compound, symmetry, case, method, remark, result, experiment
CsCuZrS3, Cmcm, -, hybrid DFT (HSE06), -, calculated band gap 1.57 eV, band gap 1.42 eV (diffuse reflectance)
Ni, Fm-3m, -, optB86b-vdW, -, net moment 0.64 μB/atom, saturation moment per atom 0.6 μB (bulk value)
hexagonal InGaO3, P63/mmc, -, BLYP, -, volume 12.3 Å³/atom, volume 11.42 Å³/atom (diffraction)
pyrite-type cobalt diselenide, -, -, B3LYP, -, calculated band gap 0.69 eV, "band gap 0 eV (a metal, no gap)"
3R-cuprous chromite, -, -, rVV10, in its own antiferromagnetic order, net moment 0.00 μB/atom, -
Eu2ZnGe2OS6, No. 113, -, PBE+D3, in its own antiferromagnetic order, net moment 0.00 μB/atom, -
cesium hexaiodostannate(IV) double perovskite, -, structure relaxed with r2SCAN+rVV10, r2SCAN0, -, calculated least direct gap 1.58 eV, -
forsterite (magnesium orthosilicate), -, r2SCAN-optimized structure, G0W0@r2SCAN, -, calculated least direct gap 8.39 eV, band gap 7.8 eV (forsterite)
pyrochlore neodymium zirconate, -, -, BLYP, the highest of several, LO phonon at Γ 630 cm⁻¹, -
hexagonal lanthanum(III) oxide, -, -, vdW-DF3-opt2, -, elastic constant C33 131 GPa; elastic constant C44 64.9 GPa; elastic constant C66 41.9 GPa, -
Co2Al5, No. 194, -, OFR2, -, energy of formation -0.45 eV/atom, "formation enthalpy -294 kJ/mol, or -0.435 eV/atom (ε)"
γ-Si3N4, Fd-3m, -, RPBE, -, longitudinal speed of sound 12.5 km/s; transverse speed of sound 7.87 km/s; Debye temperature 1247 K, "longitudinal speed of sound 12.55 km/s (cubic spinel (gamma), ceramic, Brillouin scattering), transverse speed of sound 7.84 km/s (cubic spinel (gamma), ceramic, Brillouin scattering); Si3N4 (phase not stated): Debye temperature 1150 K"
vysotskite (palladium(II) sulfide), No. 84, -, LAK, -, lattice constant a 6.620 Å; lattice constant c 6.761 Å, "a = 6.43, c = 6.63 Å (tetragonal)"
half-Heusler ZrCoSb, No. 216, -, vdW-DF3-opt2, -, energy of formation -0.77 eV/atom, -
Ba2BiInS5, Cmc21, -, DFT (PBEsol), -, energy of formation -1.30 eV/atom, -
Be (beryllium), No. 194, -, SCAN, -, isotropic shear modulus 165 GPa; isotropic Young's modulus 344 GPa; isotropic Poisson's ratio 0.0420; elastic constant C11 322 GPa; elastic constant C12 26.1 GPa; elastic constant C13 11.9 GPa, "shear modulus 147 GPa, Young's modulus 293 GPa (hcp), Poisson's ratio 0.05 (isotropic), C11 292.3 GPa (single crystal, 298 K, adiabatic), C12 26.8 GPa (single crystal, 300 K), C13 14 GPa (single crystal, 298 K, adiabatic)"
calcite-type vanadium borate, No. 167, -, optB88-vdW, -, energy of formation -2.57 eV/atom, -
Nb3Ir, No. 223, -, BEEF-vdW, -, volume 17.3 Å³/atom, volume 16.89 Å³/atom (diffraction)
Ti3AlC2 (titanium aluminum carbide 312), No. 194, -, PBE+D3, -, volume 12.3 Å³/atom, -
dhcp lanthanum, -, -, r2SCAN+rVV10, -, volume 36.0 Å³/atom, volume 37.42 Å³/atom (diffraction)
CaI2 (calcium iodide), No. 164, -, HSEsol, -, calculated least direct gap 5.20 eV, -
greenockite (cadmium(II) sulfide), -, -, rVV10, without LO-TO splitting, top optical phonon 283 cm-1, "CdS (F-43m): highest zone-centre phonon 246 cm⁻¹ (film, 4.1 nm, 100 K, in situ resonant Raman)"
NaCl-type sodium iodide, -, -, r2SCANh, without LO-TO splitting, top optical phonon 115 cm-1, "NaI (Fm-3m): highest zone-centre phonon 115 cm⁻¹ (film, far-infrared transmission)"
epsilon-iron monosilicide, -, -, BEEF-vdW, -, spin moment of Fe 0.00 μB, -